Calculated properties

We ran r2SCAN meta-GGA on rhombohedral FrBiCl6 (space group #148) and found that its calculated bandgap is 1.21 eV. When orthorhombic Nb2Pd3 (space group #71) (uniaxial strain ε = -3% along [010]) is calculated with WC, the calculated bandgap is 0.00 eV. We ran HSE06 hybrid DFT on cubic BaIn2O4 (space group #227) (at 6 GPa) and found that its calculated bandgap is 3.28 eV. Experiment gives BaIn2O4 (monoclinic, P21/c) at ambient pressure a band gap of 2.8 eV (powder, diffuse reflectance). We ran DFT (PBEsol) on ZrCo3B (space group Pm-3m) and found that its calculated bandgap is 0.00 eV. When PbGe3 (space group I-42d) (on the lattice of SnGe3) is calculated with DFT (PBEsol), the calculated bandgap is 0.00 eV. We ran HSE06 hybrid DFT on CaLaRu2Sn2 (space group P4mm) and found that its calculated bandgap is 0.00 eV. When InGa4AlSb6 (space group P3m1) is calculated with B3LYP, the calculated bandgap is 0.79 eV. We ran optB88-vdW on Hf3ZrCN2 (space group I4mm) (on the lattice of Hf3NbCN2) and found that its calculated bandgap is 0.00 eV. When Cu2GeS2Se (space group Imm2) (-0.5% biaxial strain in the (001) plane) is calculated with HISS (remark: doubtful), the calculated bandgap is 1.28 eV. We ran DFT (PBEsol) on orthorhombic Ru3PdAl4 (space group #47) and found that its calculated bandgap is 0.00 eV. We ran HSE06 hybrid DFT on tetragonal Ta2NbNi (space group #123) and found that its calculated bandgap is 0.00 eV. When LaZnSn2 (space group P4/nmm) (on the lattice of YZnSn2) is calculated with DFT (PBEsol), the calculated bandgap is 0.00 eV. We ran HSE06 hybrid DFT on rhombohedral Rb4BeP2 (space group #166) and found that its calculated bandgap is 1.55 eV. When monoclinic Rb2TeBr4I2 (space group #12) is calculated with HSEsol, the calculated bandgap is 2.20 eV. When Fr2MoOI5 (space group I4mm) is calculated with HISS (remark: not the ground state), the calculated bandgap is 2.14 eV. We ran M05 on monoclinic SrCd5O6 (space group #12) and found that its calculated bandgap is 2.48 eV.